DFT results

DFT (PBEsol) predicts that In3GaP3Bi [Pmm2, orthorhombic] (remark: metallic, and in good metals electrons carry most of the heat; the lattice part leaves out scattering by electrons, so may be too high) has a softest optical mode frequency at q = 0 (negative if unstable) of 24.51 cm⁻¹, an isotropic average of the lattice thermal conductivity tensor at 300 K of 4.733 W/(m·K) and a lattice thermal conductivity (κxx + κyy + κzz)/3 at 300 K with one isotope per element of 4.763 W/(m·K).
r2SCAN meta-GGA predicts that Ruddlesden-Popper Ba2ZrO4 [I4/mmm] has a softest optical mode frequency at q = 0 (negative if unstable) of 82.52 cm⁻¹, an isotropic average of the lattice thermal conductivity tensor at 300 K of 3.792 W/(m·K), an in-plane (⊥ c) lattice thermal conductivity at 300 K of 4.125 W/(m·K) and a lattice thermal conductivity (κxx + κyy + κzz)/3 at 300 K with one isotope per element of 3.807 W/(m·K).
DFT (PBEsol) predicts that Hf3SiC [Pm-3m, cubic] has a softest optical mode frequency at q = 0 (negative if unstable) of 36.58 cm⁻¹.
PET-MAD-S 1.6 (machine-learned potential) gives NbWO5 [Amm2, orthorhombic] a softest optical mode frequency at q = 0 (negative if unstable) of 69.97 cm⁻¹.
r2SCAN meta-GGA gives Cd2ZnSe3 [Imm2] a softest optical mode frequency at q = 0 (negative if unstable) of 43.02 cm⁻¹, an isotropic average of the lattice thermal conductivity tensor at 300 K of 5.892 W/(m·K) and a lattice thermal conductivity (κxx + κyy + κzz)/3 at 300 K with one isotope per element of 6.010 W/(m·K). When Cd2ZnSe3 (alloy, P63mc) is measured, the thermal conductivity is 2.449 W/(m K) (295 K, photopyroelectric diffusivity and effusivity).
HISS gives LuTaN2 [P6_3/mmc, hexagonal] a softest optical mode frequency at q = 0 (negative if unstable) of 91.54 cm⁻¹.
SG4 predicts that Y3ScO [Pm-3m, cubic] has a softest optical mode frequency at q = 0 (negative if unstable) of 143.0 cm⁻¹.
r2SCAN meta-GGA gives Ba2GeO4 [I4/mmm, tetragonal] a softest optical mode frequency at q = 0 (negative if unstable) of 104.2 cm⁻¹, a mean electronic dielectric constant ε∞ of 4.144, an isotropically averaged refractive index n(λ → ∞) of 2.036 and a Δn (ne − no) of -0.029. In the lab, Ba2GeO4 (orthorhombic, Pnma) shows a refractive index of 1.83 (at 589 nm, least principal value).